Simulation summary

MgPt2 (Pnma) | PET-OMat-S (machine-learned potential) | heat of formation -0.7 eV/atom
C11H17NO3 (P1) | HSE06+D3 | calculated band gap 5.9 eV
Mo4CuPt2Ni (Amm2) | MACE-MPA-0 (machine-learned potential) | lowest optical phonon frequency at Γ (imaginary shown as negative) 65.93 cm-1
CsLiTeBr4Cl2 (C2) | PBEsol | conduction-band effective mass 1.47 m_e
PtNb2S4Se2 (C2/m), +2.4% equibiaxial strain in (010), other strain components zero | HSE06+D3(BJ) | electronic DOS in a window of about ±0.2 eV centered on the Fermi energy 0.137 states/eV per atom
C5H13Cl3N2Zn (P21) | HSE06+D3 | calculated minimum vertical band gap 6.698 eV
body-centered cubic niobium, -3% [001] uniaxial strain | GFN1-xTB (tight binding) | cell volume per atom 19 Å3/atom; vs measured: unstrained Nb (Im-3m): volume 18.56 Å³/atom (diffraction)
TaRh3B (Pm-3m) | PBEsol | cell volume per atom 13 Å3/atom